DFT results

CoGeWO6 [P42nm]; r2SCAN+U; magnetic moment per atom 0.00 μB/atom
ThSn2O6 [C2/m]; r2SCANh; calculated bandgap 4.48 eV
ZnCN2 [R-3m]; r²SCAN; formation energy -0.10 eV/atom
MgFe2O4 [Cmcm]; r2SCAN+U; volume 9.8 Å3/atom [measured: MgFe2O4 (P4122): volume = 9.98 Å³/atom (diffraction)]